Simulation summary

Compound, Symmetry, System, observed, Method, Result
Mo4IrRhCo2, P4/mmm, 1 + 1 superlattice, -, DFT-PBEsol, cell volume per atom 13.5 Å3/atom
Mn2Cu5Ni5, Pmc21, 2 + 2 superlattice, -, MACE-MPA-0 (machine-learned potential), G_VRH 58.23 GPa; polycrystalline Young's modulus (Hill) 153.7 GPa; Poisson's ratio (Voigt–Reuss–Hill average) 0.319; longitudinal wave velocity of the polycrystalline aggregate 5.097 km s⁻¹; transverse elastic wave velocity in the polycrystal 2.626 km s⁻¹; elastic-constant Debye temperature T_D 384.3 K
MoIr2Co, Ama2, -, -, BEEF-vdW, calculated energy gap 0.00 eV
Ag2AlGaO4, P-6m2, superlattice period 2 + 2, -, DFT-HSE06, calculated energy gap 2.38 eV
NbAlCo4, Pmma, superlattice period 2 + 2, -, DFT-PBEsol, magnetic moment per atom 0.48 μB per atom
Au2In3, P-3m1, -, -, DFT-r2SCAN, ρ 10.54 g cm⁻³; average nearest-neighbor distance 2.818 angstrom; lattice parameter along the a axis 4.594 angstrom; lattice constant c 6.362 angstrom; average distance from Au to its 11 nearest neighbors 3.165 angstrom
KAuAl2O4, P-6m2, 1 + 1 superlattice, -, DFT (LDA), electron band mass 0.73 mₑ
cadmium diarsenide, I4122, -, "formation enthalpy -23.4 kJ/mol, or -0.08084 eV/atom (emf of a molten-salt cell)", PET-MAD-S 1.6+D3(BJ) (machine-learned potential), formation energy from the elements -0.13 eV/atom
ZrTa2N, P4/nmm, -, -, DFT (LDA), DOS within ~0.4 eV of E_F 0.695 states/eV per atom
L12 Ni3Sn, Pm-3m, -, -, MS2, DOS within ~0.4 eV of E_F 0.732 states/eV per atom
BaGaSnH, P3m1, -, -, HSE03, calculated energy gap 0.72 eV
LaBr2I, P21/m, -, -, revTPSS, hole eff. mass (directional harmonic avg.) 0.937 mₑ
Fe2CoNi, Pmmm, -, -, DFT-PBEsol, lattice parameter along the a axis 2.493 angstrom; lattice constant c 5.014 angstrom; ρ 8.802 g cm⁻³; average nearest-neighbor distance 2.472 angstrom; average distance from Ni to its 12 nearest neighbors 2.485 angstrom
KNaTe, P4/nmm, -, -, DFT-PBEsol, elastic stiffness constant C44 9.29 GPa; highest Gamma-point phonon wavenumber of the calculated cell 185.5 1/cm; median energy of optical transitions 4.609 eV; Poisson's ratio (Voigt–Reuss–Hill average) 0.270; longitudinal wave velocity of the polycrystalline aggregate 3.182 km s⁻¹; transverse elastic wave velocity in the polycrystal 1.787 km s⁻¹
LiSmTeSe, R-3m, superlattice period 2 + 2, -, PET-OMat-S (machine-learned potential), cell volume per atom 27.0 Å3/atom
Bi2TaVO8, I-4m2, 1 + 1 superlattice, -, DFT-PBEsol, hole eff. mass (directional harmonic avg.) 0.768 mₑ
A15 niobium-tin, Pm-3n, -, volume 18.49 Å³/atom (diffraction), DFT-r2SCAN, cell volume per atom 18.6 Å3/atom
TaNbPt, Fmmm, -, -, DFT-r2SCAN, cell volume per atom 17.6 Å3/atom
MoWRhCo, Pmmm, superlattice period 2 + 2, -, SevenNet-l3i5 (machine-learned potential), cell volume per atom 13.9 Å3/atom
SrY2Se2S2, P2, 2 + 2 superlattice, -, DFT-r2SCAN, calculated energy gap 1.75 eV
Nb2NiRu, Pmmm, superlattice period 3 + 3, -, SG4, DOS within ~0.4 eV of E_F 1.028 states/eV per atom
TaNbRu2Co2Al2, P-4m2, superlattice period 2 + 2, -, DFT-r2SCAN, magnetic moment per atom 0.25 μB per atom
boron monoselenide, -, "two-dimensional (2D) nanosheet, parallel-stacked bilayer, Se on top of B", -, r²SCAN+rVV10, ionization potential 5.62 eV
VMoWSi3C6, P3m1, superlattice period 1 + 1, -, PET-MAD-S 1.6 (machine-learned potential), G_VRH 99.52 GPa; polycrystalline Young's modulus (Hill) 259.1 GPa; elastic stiffness constant C11 365.6 GPa; elastic stiffness constant C12 124.3 GPa; elastic stiffness constant C13 132.2 GPa; elastic stiffness constant C33 460.6 GPa